DFT results

formula; space group; case; method; remark; result; measured
1T-platinum ditelluride; -; +0.5% uniaxial strain parallel to [11-20]; DFT-r2SCAN; -; min. optical phonon freq. at Γ (imag. as negative) 108.8 cm^-1; -
CdZrO3; Pnma; -; r²SCAN-L; doubtful; reciprocal of the direction-averaged inverse hole effective mass 4.701 mₑ; -
monoclinic Sn2Ca3SrO8; Pm; -; DFT-HSE06; -; volume per atom 13.5 Å³/atom; -
tetragonal SnRhSr; P4/nmm; -; DFT-r2SCAN; -; min. optical phonon freq. at Γ (imag. as negative) 80.37 cm^-1; -
tetragonal Co4WMoHf6; I4/mmm; -; BEEF-vdW; without LO-TO splitting; highest optical phonon frequency at Γ 200 cm^-1; -
orthorhombic AgFr4Br3; Cmmm; -; DFT-HSE06; -; "ρ_calc 4.715 g/cm^3; average nearest-neighbor distance ⟨d_NN⟩ 3.761 Å; unit cell dimension a 10.76 Å; unit cell dimension b 15.16 Å; unit-cell parameter c 5.350 Å; average Ag-site bond length (6 nearest neighbors) 3.855 Å"; -
tetragonal SnNi6W; P4/mmm; -; DFT-r2SCAN; -; volume per atom 12.1 Å³/atom; -
hexagonal GaTlSSe; P63mc; (0001) biaxial strain, ε = +1.2%; r²SCAN+D3(BJ); -; volume per atom 26.1 Å³/atom; -
hexagonal Sc2AsTe; P63/mmc; under biaxial strain of -3% in the (0001) plane, other dimensions fixed; PET-OMat-S (machine-learned potential); without LO-TO splitting; highest optical phonon frequency at Γ 268 cm^-1; -
orthorhombic AgCuY; Cmcm; -; DFT-PBEsol; -; bulk elastic modulus 92 GPa; -
Au2SnSTe2; P3m1; on the lattice of In2SnSTe2; DFT-PBEsol; doubtful: a control may not isolate what it is meant to, or may not be quite as described; min. optical phonon freq. at Γ (imag. as negative) -80.80 cm^-1; -
monoclinic hafnium oxide; P21/c; -; evGW0@PBEsol; -; calculated band gap 5.99 eV; band gap 5.31 eV (monoclinic, powder, 300 K, diffuse reflectance)
tetragonal Cd2AgBO4; I-42m; -; WC; -; mean density of states in a window of roughly ±0.2 eV centred on E_F 0.107 states/eV per atom; -
trigonal Al4CuAg; P3m1; -; DFT-PBEsol; -; calculated band gap 0.00 eV; -
tetragonal magnesium telluride; P42/mnm; under an applied pressure of 1 GPa; evGW@r²SCAN; -; calculated lowest direct bandgap 4.506 eV; MgTe (F-43m) at ambient pressure: band gap 3.67 eV (2 K)
orthorhombic GaPdSc; Cmcm; -; SCAN; -; mean density of states in a window of roughly ±0.2 eV centred on E_F 0.374 states/eV per atom; -
tetragonal Ga3Co2Ni; P4/mmm; -; DFT-PBEsol; -; heat of formation -0.35 eV atom⁻¹; -
MgBeCu2F8; P-1; -; DFT-HSE06; -; "highest Gamma-point phonon wavenumber of the calculated cell 773.1 cm^-1; maximum local spin moment 0.851 Bohr magnetons"; -
MgZnO2; R-3m; -; DFT-HSE06; -; calculated lowest direct bandgap 4.817 eV; MgZnO2 (alloy, P63mc): band gap 4.5 eV (film)
ε-Ti2N; P42/mnm; -3% biaxial strain in the (110) plane; DFT-r2SCAN; -; "mean density of states in a window of roughly ±0.2 eV centred on E_F 0.436 states/eV per atom; elastic strain energy 37.75 meV per atom; mean in-plane stress σ_∥ (positive = tensile) -17.26 GPa"; -
tetragonal ZnCoRe2; P4mm; -; DFT-PBEsol; without LO-TO splitting; highest optical phonon frequency at Γ 236 cm^-1; -
YSc2InN4; P4/mmm; -; DFT-r2SCAN; -; "unit cell dimension a 4.659 Å; unit-cell parameter c 4.668 Å; ρ_calc 5.730 g/cm^3; average nearest-neighbor distance ⟨d_NN⟩ 2.329 Å; minimum first-shell coordination distance d_min of In 2.329 Å; maximum distance from In to its first-shell neighbors 2.334 Å"; -
tetragonal Cu2LaMg2; I4/mmm; -; DFT-PBEsol; -; bulk elastic modulus 60 GPa; -
monoclinic BiRuSe; P21/c; -; DFT-r2SCAN; -; volume per atom 21.2 Å³/atom; -